Measurements on Cu2MgSe4Si (Pmn21) find a volume of 21.98 Å³/atom (293 K, diffraction). When wurtzite-stannite Cu₂MgSe₄Si is calculated with r²SCAN, the volume is 22 Å³ per atom.

We ran r²SCAN+rVV10 on monoclinic Ag₂Al₂SeTe₃ (space group C2) and found that its volume is 29 Å³ per atom.

In the lab, La2O7Ti2 (P21) shows a volume of 12.65 Å³/atom (diffraction). When orthorhombic La₂O₇Ti₂ (space group Cmc2₁) is calculated with r²SCAN, the volume is 13 Å³ per atom.

When a random alloy of Al0.25Zr0.75B2 (space group P6/mmm) is calculated with r²SCAN, the volume is 10 Å³ per atom.

We ran r²SCAN+U on a random alloy of Ni0.938Sn0.062O (space group Fm-3m) and found that its volume is 10 Å³ per atom.

When a randomly substituted solid solution of Fe₀.₇₄₆Pt₀.₂₅₄ (space group Fm-3m) is calculated with r²SCAN (remark: The cell didn't keep the structure that is given, since it was strained by 25%, so its values are those of a distorted form), the volume is 13 Å³ per atom.

We ran r²SCAN on double perovskite GeLa₂MgO₆ and found that its volume is 12 Å³ per atom.

When AgNiO2 (R-3m) is measured, the volume is 11.45 Å³/atom (diffraction). When 2H-AgNiO₂ (space group P6₃/mmc) is calculated with r²SCAN+U, the volume is 11 Å³ per atom.

When a randomly substituted solid solution of V₀.₇₅Mo₀.₂₅ (space group Im-3m) is calculated with r²SCAN, the volume is 14 Å³ per atom.

When a random alloy of Cu2ZrIn0.25Al0.75 (space group Fm-3m) is calculated with r²SCAN, the volume is 15 Å³ per atom.

Measurements on BiF3 (Fm-3m) find a volume of 12.09 Å³/atom (295 K, diffraction). We ran r²SCAN on trigonal BiF₃ (space group P-3c1) and found that its volume is 13 Å³ per atom.

When Hf3Co8Cu (space group R3m) is calculated with r²SCAN, the volume is 13 Å³ per atom.

We ran r²SCAN+U+rVV10 on monoclinic Cl₆IrMn (space group C2) and found that its volume is 23 Å³ per atom.

We ran r²SCAN on a randomly substituted solid solution of Cr₃Ge₀.₇₅Ir₀.₂₅ (space group Pm-3n) and found that its volume is 13 Å³ per atom.

We ran r²SCAN on a randomly substituted solid solution of Co₀.₇₅Re₀.₂₅ (space group P6₃/mmc) and found that its volume is 12 Å³ per atom.

When triclinic Cu₂O₁₅V₆ (space group P-1) is calculated with r²SCAN, the volume is 12 Å³ per atom.

When a randomly substituted solid solution of Ti₀.₅V₃.₅O₇ (space group P1) is calculated with r²SCAN+U, the volume is 10 Å³ per atom.

Experimentally, Sb (R-3m) has a volume of 29.99 Å³/atom (78 K, diffraction). When orthorhombic Sb (space group Cmce) is calculated with r²SCAN+rVV10, the volume is 32 Å³ per atom.

When a randomly substituted solid solution of Co₂Fe₀.₅V₀.₅Al (space group Fm-3m) is calculated with r²SCAN, the volume is 12 Å³ per atom.

We ran r²SCAN on a randomly substituted solid solution of (Ta₀.₇₅Nb₀.₂₅)₂GaC (space group P6₃/mmc) and found that its volume is 14 Å³ per atom.

We ran r²SCAN on a randomly substituted solid solution of Pd₀.₄₉₂Al₀.₅₀₈ (space group Fm-3m) and found that its volume is 15 Å³ per atom.

We ran r²SCAN on a randomly substituted solid solution of CuAl₀.₂₃₃Rh₀.₇₆₇O₂ (space group R-3m) and found that its volume is 11 Å³ per atom.

When a randomly substituted solid solution of (As₀.₂₃₃₅Sb₀.₇₆₆₅)₂Te₃ (space group R-3m) is calculated with r²SCAN+rVV10, the volume is 32 Å³ per atom.

We ran r²SCAN on monoclinic AsP₃Sn₂Zn₂ (space group C2) and found that its volume is 23 Å³ per atom.

Measurements on Al4CaO7 (C2/c) find a volume of 12.40 Å³/atom (diffraction). We ran r²SCAN on grossite Al₄CaO₇ and found that its volume is 12 Å³ per atom.

When rhombohedral BaGaSrZn (space group R3m) is calculated with r²SCAN+rVV10, the volume is 36 Å³ per atom.

We ran r²SCAN on orthorhombic Mg₃O₈V₂ (space group Cmce) and found that its volume is 11 Å³ per atom.

When a random alloy of Sr0.5Ca0.5WO4 (space group I41/a) is calculated with r²SCAN, the volume is 14 Å³ per atom.

When Ca2SeBr2 (space group P-3m1) is calculated with r²SCAN+rVV10, the volume is 30 Å³ per atom.

When a random alloy of Mn1.25V3.75SiB2 (space group I4/mcm) is calculated with r²SCAN, the volume is 11 Å³ per atom.

As measured, MoN (P63mc) has a volume of 10.01 Å³/atom (diffraction). When NbO-type MoN is calculated with r²SCAN, the volume is 11 Å³ per atom.

We ran r²SCAN+U+rVV10 on monoclinic Cl₆KMo₂O₂ (space group C2/m) and found that its volume is 22 Å³ per atom.